Calculated properties

Sc4Si3 in Pnma, no. 62 by r²SCAN (remark: the magnetic order is undecided) => largest atomic moment 0.15 μB, magnetisation 0.07 T, size of the spin polarisation at Fermi level 13 %, lead of parallel spins over the best other order 1 meV per magnetic atom
MgFeAlS4 in P3m1, no. 156 by r²SCAN+rVV10 => largest atomic moment 3.43 μB, magnetisation 0.00 T, lead of parallel spins over the best other order -353.7 meV per magnetic atom
Cu3MgO4 in P-43n, no. 218 by r²SCAN+U => largest atomic moment 0.62 μB, magnetisation 0.00 T, lead of parallel spins over the best other order -20.5 meV per magnetic atom
B2 CoGa by r²SCAN => largest atomic moment 0.72 μB, magnetisation 0.00 T, size of the spin polarisation at Fermi level 0.00 %, lead of parallel spins over the best other order -39 meV per magnetic atom
BiVO3 in P21/c, no. 14 by r²SCAN+U => largest atomic moment 1.53 μB, magnetisation 0.00 T, lead of parallel spins over the best other order -2 meV per magnetic atom
BaCo2NbN3 in I4/mmm by r²SCAN (remark: the magnetic order is undecided) => largest atomic moment 1.94 μB, magnetisation 0.41 T, size of the spin polarisation at Fermi level 29 %, lead of parallel spins over the best other order 0.0 meV per magnetic atom
CrOsO4 in Pnc2, no. 30 by r²SCAN+U => largest atomic moment 2.33 μB, magnetisation 0.00 T
BaIr2O5 in P4/mmm by r²SCAN => largest atomic moment 0.37 μB, magnetisation 0.00 T, size of the spin polarisation at Fermi level 0.00 %, lead of parallel spins over the best other order -6 meV per magnetic atom
LaMoGa in Pmmn by r²SCAN (remark: the magnetic order is undecided) => largest atomic moment 0.10 μB, magnetisation 0.01 T, size of the spin polarisation at Fermi level 18 %
CuFeO(OH)2F in P1, no. 1 by r²SCAN+U+rVV10 (remark: the magnetic order is undecided) => largest atomic moment 3.96 μB, magnetisation 0.69 T, lead of parallel spins over the best other order -77 meV per magnetic atom
NbMoMn3P5 in Pmn21, no. 31 by r²SCAN+rVV10 (remark: the magnetic order is undecided) => largest atomic moment 2.85 μB, magnetisation 0.00 T, size of the spin polarisation at Fermi level 0.00 %, lead of parallel spins over the best other order -54 meV per magnetic atom
FeCoAl3 in P4mm, no. 99 by r²SCAN => largest atomic moment 0.78 μB, magnetisation 0.03 T, size of the spin polarisation at Fermi level 0.00 %, lead of parallel spins over the best other order -121 meV per magnetic atom
BiMnO3 (bismuth manganese trioxide) in Pc, no. 7 by r²SCAN+U => largest atomic moment 3.87 μB, magnetisation 0.75 T, size of the spin polarisation at Fermi level 100 %, lead of parallel spins over the best other order 75 meV per magnetic atom [measured: BiMnO3 (monoclinic distorted perovskite, C2/c): saturation moment per atom = 0.784 μB (magnetization); BiMnO3 (monoclinic perovskite, C2): ordered moment = 3.2 μB (for Mn, 20 K, neutron powder diffraction)]
Sr2Cu3Co2N3 in Cmcm, no. 63 by r²SCAN => largest atomic moment 1.91 μB, magnetisation 0.00 T, size of the spin polarisation at Fermi level 0.00 %, lead of parallel spins over the best other order -46 meV per magnetic atom
V3MnO in P4/mmm, no. 123 by r²SCAN => largest atomic moment 3.76 μB, magnetisation 0.40 T, size of the spin polarisation at Fermi level 37 %, lead of parallel spins over the best other order -49 meV per magnetic atom
In2MoO5 in Immm, no. 71 by r²SCAN+U => largest atomic moment 1.00 μB, magnetisation 0.00 T, size of the spin polarisation at Fermi level 0.00 %, lead of parallel spins over the best other order -27 meV per magnetic atom
TiFeGe in Pnma by r²SCAN => largest atomic moment 2.48 μB, magnetisation 0.55 T, size of the spin polarisation at Fermi level 43 %, lead of parallel spins over the best other order 44 meV per magnetic atom
W3Mo4Co in Im-3m, no. 229 by r²SCAN => largest atomic moment 1.89 μB, magnetisation 0.25 T, size of the spin polarisation at Fermi level 26 %, lead of parallel spins over the best other order 35 meV per magnetic atom
Mn4As3 in C2/m, no. 12 by r²SCAN (remark: the magnetic order is undecided) => largest atomic moment 4.00 μB, magnetisation 0.41 T, size of the spin polarisation at Fermi level 26 %, lead of parallel spins over the best other order -79 meV per magnetic atom
HfMn2 in R-3m, no. 166 by r²SCAN => largest atomic moment 2.87 μB, magnetisation 0.54 T, size of the spin polarisation at Fermi level 33 %, lead of parallel spins over the best other order -107.8 meV per magnetic atom
TiSO4 in P-42m, no. 111 by r²SCAN+U+rVV10 (remark: the magnetic order is undecided) => largest atomic moment 0.39 μB, magnetisation 0.03 T, lead of parallel spins over the best other order 0.0 meV per magnetic atom
LaNiMn2N3 in P212121, no. 19 by r²SCAN => largest atomic moment 2.86 μB, magnetisation 0.00 T, size of the spin polarisation at Fermi level 0.00 %
CuMgO2 in C2/m, no. 12 by r²SCAN+U => largest atomic moment 0.68 μB, magnetisation 0.00 T, lead of parallel spins over the best other order -5 meV per magnetic atom
Mn2IrO6 in P21/c, no. 14 by r²SCAN+U => largest atomic moment 2.93 μB, magnetisation 0.65 T, size of the spin polarisation at Fermi level 96 %, lead of parallel spins over the best other order 22 meV per magnetic atom